| Compound | Space group | Case | Functional | Average volume per atom [Å³/atom] | expt. |
|---|---|---|---|---|---|
| Ag3PdSc4 | P4/mmm | - | PET-OMAD-S (machine-learned potential) | 18.8 | - |
| COS | R3m | (10-10) plane strained biaxially by +2% | PET-OMat-S+D3(BJ) (machine-learned potential) | 22.0 | - |
| wolframite TaInO4 | P2/c | (001) plane strained biaxially by +0.5% | DFT (PBEsol) | 12.2 | unstrained TaInO4 (P2/c): volume = 11.98 Å³/atom (diffraction) |
| Sc2AgAsSe2 | I-4m2 | - | DFT (PBEsol) | 26.9 | - |